First-principles data

tetragonal BaSr2Mn4Cd2As4 in I4/mmm by r²SCAN -> average volume per atom 24.6 A^3/atom
rhombohedral Mg11Mn7Fe2GaRhSnGe7O40 in R3m by r²SCAN+U -> average volume per atom 10.6 A^3/atom
trigonal HfTi3O5 in P3 by r²SCAN+U -> formation energy from the elements -2.88 eV/atom
Fe3InO6 in Pc by r²SCAN -> K_0 194 GPa
WReCo2B2 in Pmn21 by r²SCAN -> computed band gap 0.00 eV
orthorhombic FeRhIn6 in Pmn2_1 by GGA-PBEsol -> largest atomic magnetic moment 0.95 μ_B, magnetisation μ_0M 0.07 T, modulus of the electron spin polarization P(E_F) 28 %, energy by which FM order is favored over the best competing order 9 meV per magnetic atom
hexagonal W2Be2C3 in P6_3/mmc by r²SCAN -> ρ_calc 11.35 g/cc, ΔE vs. competing phases 177 meV per atom, cohesive energy per atom 6.67 eV/atom, density of states at the Fermi level 0.17 per eV per atom
PtAu2CrO6 in Imma by r²SCAN+U -> ρ_calc 10.51 g/cc, ΔE vs. competing phases 46 meV per atom, density of states at the Fermi level 0.19 per eV per atom
potassium nitrate phase II by r²SCAN+rVV10 -> ρ_calc 2.26 g/cc, ΔE vs. competing phases 7 meV per atom, cohesive energy per atom 3.96 eV/atom [observed: density 2.11 g/cm³ (saltpeter, 283.8 K), cohesive energy 1804.1 kJ/mol, or 3.7396 eV per atom (298 K)]
rhombohedral Al3O3N(11-20) surface in R-3m by r²SCAN -> surface energy per unit area 2.48 J/m^2
hexagonal Ca2Mg7Al3P9 in P6_3 by diffusion Monte Carlo on cohesion (with LDA's fixed nodes) -> DMC cohesive energy 3.47 eV/atom
monoclinic ZrNb2O5 in C2/m by r²SCAN -> magnetic moment 0.00 μ_B/atom
CsZr3F13 in P63mc by HSE06 -> computed smallest valence-to-conduction band separation at the same k-point 7.97 eV
marcasite-type manganese diantimonide by r²SCAN -> largest atomic magnetic moment 3.77 μ_B, magnetisation μ_0M 0.00 T, modulus of the electron spin polarization P(E_F) 0.00 %, energy by which FM order is favored over the best competing order -48 meV per magnetic atom [observed: ordered moment 2.7 μB (for Mn, 4 K, powder neutron diffraction)]
trigonal Th2Fe9Si in P3m1 by r²SCAN -> average volume per atom 15.3 A^3/atom
monoclinic Y2MgSe4 in C2/m by HSE06 -> computed band gap 2.42 eV
monoclinic SrRh2Se4 in P2/c by r²SCAN -> average volume per atom 22.2 A^3/atom
PdGa2O3 in P3 by r²SCAN (remark: the magnetic order is undecided) -> magnetic moment 0.07 μ_B/atom
orthorhombic CoMn2Br6 in Pnnm by r²SCAN+rVV10 -> ρ_calc 4.81 g/cc, ΔE vs. competing phases 49 meV per atom, cohesive energy per atom 3.28 eV/atom
orthorhombic AlMoO4 in Cmmm by r²SCAN -> largest atomic magnetic moment 0.31 μ_B, magnetisation μ_0M 0.00 T, energy by which FM order is favored over the best competing order -31 meV per magnetic atom
orthorhombic divanadium phosphide(010) surface in Amm2 by r²SCAN -> surface energy per unit area 2.18 J/m^2
cubic MnIrAs in F-43m by r²SCAN -> largest atomic magnetic moment 3.47 μ_B, magnetisation μ_0M 0.72 T, modulus of the electron spin polarization P(E_F) 55 %, energy by which FM order is favored over the best competing order 41.3 meV per magnetic atom
orthorhombic LaTaCuSi in Pmma by r²SCAN -> formation energy from the elements -0.44 eV/atom
orthorhombic BaTi2O4 in Immm by r²SCAN+U -> largest atomic magnetic moment 0.63 μ_B, magnetisation μ_0M 0.00 T, energy by which FM order is favored over the best competing order -66 meV per magnetic atom